Formula  Space group  System  expt.  Theory  Remark  Volume per atom [A^3/atom]
HfZr₃Ti₃Mg  P3m1  -  -  r²SCAN  -  20.7
Co₃Ni  P6₃/mmc  -  -  SCAN+rVV10  -  10.4
HfTiMoPd  P4mm  (001) in-plane biaxial strain of +2.4%  -  SCAN  -  17.1
tetragonal pentamolybdenum trisilicide  -  -  volume 14.17 Å³/atom (diffraction)  r²SCAN  -  14.2
BaNb₂O₆ (barium metaniobate)  Pmma  -  BaNb2O6 (P21/c): volume 13.86 Å³/atom (diffraction)  r²SCAN  -  14.1
ordered Ta₀.₂₅Nb₀.₇₅B  Pm3̄m  +1.6% uniaxial deformation along [110]  -  PET-MAD-S 1.6 (machine-learned potential)  -  12.4
NaBa₂O₆Br  Fm3̄m  -  -  rSCAN  -  13.6
LiF2H  R-3m  -  -  r²SCAN  -  8.2
H₃S₂  P1  -  -  r2SCAN+D3(BJ)  -  14.3
Cd2HgSeTe2  Imm2  -  -  r²SCAN  -  26.7
SrBi4O6Br2  I4/mmm  -  -  HSE06+D3(BJ)  -  18.1
YSi₂ (yttrium disilicide)  P6/mmm  -  volume 17.53 Å³/atom (diffraction)  PBEsol  -  18.6
C₄H₁₆B₅NO₁₁  P1  -  volume 9.50 Å³/atom (120 K, diffraction)  r2SCAN+D3(BJ)  doubtful: the cell isn't fully relaxed  9.1
Ta8Co2AlGa  P422  -3% biaxial strain in the (001) plane  -  r²SCAN  -  15.6
Ge2Si3  Imma  -  -  PBEsol  -  21.0
Ti₃Ru  Fm3̄m  5 GPa  -  PBEsol  -  14.6
RbOsF6  R-3m  -  -  HSE06  -  17.5
PbMg2As2O8  R-3  -  -  SevenNet-0 (machine-learned potential)  -  13.0
C₁₆H₁₄IN₃S₂  P1  -  -  r2SCAN+D3(BJ)  -  11.2
Bi₂Se₃ (bismuth(III) selenide)  Pccn  -  Bi2Se3 (R-3m): volume 28.38 Å³/atom (diffraction)  r²SCAN  -  32.9
SnH₃BCl₅NSi  P2₁/m  -  -  r2SCAN+rVV10  -  20.8
Cs₂NaP  P6₃/mmc  -  -  r²SCAN  -  39.4
Ti₃Cr₂C₂N₃  I4mm  12 GPa  -  PBEsol  -  8.7
In₃Al₂BP₆  P3m1  1.5 GPa  -  HSE06  -  21.1
Ni₂GaS₃  Cc  -  -  PET-OMat-S (machine-learned potential)  -  17.4
MnFe₃Pd₃Ni  Pmm2  (001) in-plane biaxial strain of +2.4%  -  PBEsol  -  13.3
VNbO₅  P4/nmm  +1.5% uniaxial deformation along [100]  -  rev-vdW-DF2  -  13.4
PtIn4  Im-3m  -  -  PET-OMat-S (machine-learned potential)  -  26.4
CmO₂  Fm3̄m  -  -  rMS-RPBEl  -  13.2
germanium-III  -  (001) in-plane biaxial strain of +1%  unstrained Ge (P43212): volume 20.45 Å³/atom (diffraction)  GFN1-xTB (tight binding)  -  22.6
2H-tantalum disulfide  -  (0001) in-plane biaxial strain of -0.5%  unstrained TaS2 (P63/mmc): volume 19.18 Å³/atom (diffraction)  LDA  -  17.8
CaTiO3  Amm2  -  CaTiO3 (Pnma): volume 11.18 Å³/atom (298 K, diffraction)  PBEsol  -  11.5